DFT results

When YInTlLaSe4 (space group P2/m) is calculated with r²SCAN, the calculated Eg^dir is 1.442 eV. We ran HSE06 on TiCaN2O8 (space group P-3) and found that its calculated Eg^dir is 3.787 eV and its direction-averaged hole mass mh (harmonic mean) is 1.505 m_e. When tin(IV) fluoride (space group C2/c) is calculated with rVV10, the calculated Eg^dir is 2.290 eV. We ran HSE06+D3(BJ) on ZrSe3 (space group P21/m) and found that its calculated Eg^dir is 1.381 eV. When In3YC3 (space group P6_3/mmc) is calculated with GW (G0W0 from r²SCAN), the calculated Eg^dir is 0.953 eV. When Al5InP2As4 (space group P3m1) (at 2 GPa) is calculated with HSE06, the calculated Eg^dir is 2.021 eV and the direction-averaged hole mass mh (harmonic mean) is 0.312 m_e. When Zn3PbSSe3 (space group Pmm2) (+0.5% uniaxial strain along [010]) is calculated with MN12-SX, the calculated Eg^dir is 2.124 eV. When Al4CdSb4Se (space group R3m) is calculated with HSE06, the calculated Eg^dir is 1.521 eV and the direction-averaged hole mass mh (harmonic mean) is 0.231 m_e. When Cu2SiSe3 (space group Cc) (+3% biaxial strain in the (100) plane) is calculated with GLLB-SC, the calculated Eg^dir is 1.065 eV. As measured, unstrained Pb9Sb8S21 (C2/c) has a band gap of 1.5 eV (powder, diffuse reflectance absorption edge). We ran HSE06 on semseyite (Pb9Sb8S21) (+1.12% shear strain between [100] and [010]) and found that its calculated Eg^dir is 2.318 eV, its E(ε) − E(0) is 0.210 meV per atom and its shear stress τ is 0.210 GPa. When PbRhTiLi (space group F-43m) (on the lattice of LiZrRhPb) is calculated with rVV10, the calculated Eg^dir is 1.161 eV. We ran M06-SX on MoSrS4 (space group I4_1/amd) (+4.5% biaxial strain in the (001) plane) and found that its calculated Eg^dir is 2.348 eV. When MgCu2SiTe4 (space group I-42m) is calculated with HSE06, the calculated Eg^dir is 1.656 eV. When AsS2 (space group C2/m) is calculated with rev-vdW-DF2, the calculated Eg^dir is 1.143 eV. When RbNa2P (space group Pmmn) (on the lattice of CsNa2P) is calculated with SCAN+rVV10, the calculated Eg^dir is 0.490 eV. We ran PBE0-1/3 on AgScCaTe3 (space group Cmcm) (on the lattice of SrScAgTe3) and found that its calculated Eg^dir is 2.352 eV. When ordered LaAl0.5In0.5O3 (space group R-3) (on the lattice of La2ScAlO6) is calculated with r²SCAN, the calculated Eg^dir is 5.254 eV. When ordered MgSe0.5S0.5 (space group P-4m2) (-3% uniaxial strain along [100]) is calculated with HSE06, the calculated Eg^dir is 3.710 eV, the E(ε) − E(0) is 3.984 meV per atom and the uniaxial normal stress (compression negative) is -1.755 GPa. We ran PBE0 on ScLuC3N6 (space group Cm) and found that its calculated Eg^dir is 4.235 eV and its median optical excitation energy is 8.815 eV. When C4Cl3CoO4Ge (space group R3) is calculated with r²SCAN+D3(BJ), the calculated Eg^dir is 3.351 eV. When ZrSnSSe3 (space group P2_1/m) is calculated with rev-vdW-DF2, the calculated Eg^dir is 0.637 eV. We ran HSE06+D3 on alpha-carbon monoxide (-3.6% uniaxial strain along [001], other dimensions held) (remark: doubtful: the cells may differ in a second way, such as a distortion that only some of them made, so their differences needn't come from the stated change) and found that its calculated Eg^dir is 7.837 eV. When C10H10AuN2S8 (space group P-1) is calculated with HSE06+D3(BJ), the calculated Eg^dir is 0.405 eV. We ran HSE06 on ordered Mg0.5Cd0.25Zn0.25Te (space group Cm) (-1% uniaxial strain along [001]) and found that its calculated Eg^dir is 2.299 eV and its direction-averaged hole mass mh (harmonic mean) is 0.390 m_e. When Hg3SbI3 (space group Pm) is calculated with LDA, the calculated Eg^dir is 0.226 eV. Experimentally, unstrained PbO (P4/nmm) has a smallest direct gap of 2.84 eV (300 K, optical absorption). When massicot (lead(II) oxide) (+1% uniaxial strain along [010]) is calculated with HSE06, the calculated Eg^dir is 3.256 eV and the median optical excitation energy is 6.186 eV. We ran LDA on mercury tungstate (space group Cmcm) and found that its calculated Eg^dir is 1.297 eV. When VNbO5 (space group P4/nmm) (+1% uniaxial strain along [001]) is calculated with PBEsol, the calculated Eg^dir is 1.667 eV. We ran HSE06 on HfLaSbO6 (space group P312) (+0.5% biaxial strain in the (11-20) plane) and found that its calculated Eg^dir is 5.260 eV, its median optical excitation energy is 10.92 eV, its E(ε) − E(0) is 0.354 meV per atom and its average in-plane stress (σxx + σyy)/2 (tensile > 0) is 1.017 GPa. When AuCuK2Cl6 (space group I4/mmm) (+0.5% biaxial strain in the (001) plane) is calculated with HSE06 (remark: doubtful: the step to a band edge, which was taken from another method's bands, may not hold here), the calculated Eg^dir is 1.098 eV. We ran GW (G0W0 from HSE06) on Zn4BeMgS6 (space group Cm) (+1% uniaxial strain along [100]) and found that its calculated Eg^dir is 4.474 eV. We ran optPBE-vdW on yttrium chloride (space group Pmmn) and found that its calculated Eg^dir is 3.600 eV.